Calculated properties

## MgBaNa$_{2}$P$_{2}$O$_{8}$ (space group P$\bar{3}$, no. 147)
DFT (PBE) results
average high-frequency dielectric constant: 2.790
n$_{avg}$ (long-wavelength limit, mean over directions): 1.670
optical birefringence (extraordinary minus ordinary): -0.008

## indium aluminum oxide InAlO$_{3}$ (space group R32, no. 155)
DFT (PBEsol) results
average high-frequency dielectric constant: 4.128

## SrCdF4 (space group P4/mmm)
DFT (PBEsol) results
average high-frequency dielectric constant: 2.552
n$_{avg}$ (long-wavelength limit, mean over directions): 1.598
optical birefringence (extraordinary minus ordinary): -0.006

## hafnium zirconium titanium oxide HfZrTi$_{2}$O$_{8}$ (space group Imm2, no. 44)
DFT (PBEsol) results
average high-frequency dielectric constant: 6.288
n$_{avg}$ (long-wavelength limit, mean over directions): 2.508

## strontium hafnium titanium oxide Sr$_{2}$HfTiO$_{6}$ (space group Fm$\bar{3}$m, no. 225)
DFT (PBEsol) results
average high-frequency dielectric constant: 5.225
n$_{avg}$ (long-wavelength limit, mean over directions): 2.286
optical birefringence (extraordinary minus ordinary): 0.000

## cesium rubidium hydride Cs$_{3}$RbH$_{4}$ (space group Pm$\bar{3}$m, no. 221)
DFT (PBEsol) results
average high-frequency dielectric constant: 3.212
n$_{avg}$ (long-wavelength limit, mean over directions): 1.792
optical birefringence (extraordinary minus ordinary): 0.000

## yttrium orthoaluminate (space group R$\bar{3}$c, no. 167)
DFT (PBE) results
average high-frequency dielectric constant: 4.238
n$_{avg}$ (long-wavelength limit, mean over directions): 2.059
optical birefringence (extraordinary minus ordinary): -0.046
expt.: YAlO3 (Pnma): size of the birefringence = 0.017 (single crystal, at 589 nm); YAlO3 (orthorhombic distorted perovskite (Pbnm), Pnma): electronic permittivity = 3.7 (single crystal, along c, 300 K, spectroscopic ellipsometry); YAlO3 (orthorhombic, Pnma): refractive index = 1.938 (single crystal, at 589 nm, birefringent)

## double perovskite ReBa$_{2}$LiO$_{6}$
DFT (PBEsol) results
average high-frequency dielectric constant: 4.860

## tetragonal SrZrO3 (space group I4/mcm)
r2SCAN meta-GGA results
average high-frequency dielectric constant: 4.247
n$_{avg}$ (long-wavelength limit, mean over directions): 2.061
optical birefringence (extraordinary minus ordinary): 0.027

## Zn$_{4}$TeSe$_{3}$ (space group P$\bar{4}$3m, no. 215)
DFT (PBEsol) results
remark: doubtful
average high-frequency dielectric constant: 7.993

## SnMg$_{2}$SiN$_{4}$ (space group P2$_{1}$, no. 4)
r2SCAN+D3(BJ)-ATM results
average high-frequency dielectric constant: 4.774
n$_{avg}$ (long-wavelength limit, mean over directions): 2.185

## BaPbTiSnO6 (space group F-43m)
DFT (PBE) results
average high-frequency dielectric constant: 6.242
n$_{avg}$ (long-wavelength limit, mean over directions): 2.498
optical birefringence (extraordinary minus ordinary): 0.000

## Hf$_{4}$SeS$_{7}$ (space group P3m1, no. 156)
PBE+D3(BJ) results
remark: doubtful
average high-frequency dielectric constant: 9.486

## SnMg$_{2}$SiO$_{6}$ (space group R3, no. 146)
DFT (PBE) results
average high-frequency dielectric constant: 3.581
n$_{avg}$ (long-wavelength limit, mean over directions): 1.892
optical birefringence (extraordinary minus ordinary): -0.112

## RbO3Cl (space group R3m)
DFT (PBE) results
average high-frequency dielectric constant: 2.296
n$_{avg}$ (long-wavelength limit, mean over directions): 1.515
optical birefringence (extraordinary minus ordinary): -0.119
expt.: refractive index = 1.484 (powder, at 589 nm, along c, grain immersion in white light)

## Li4Zn4As3P (space group P-43m)
DFT (PBE) results
remark: doubtful
average high-frequency dielectric constant: 12.52
n$_{avg}$ (long-wavelength limit, mean over directions): 3.538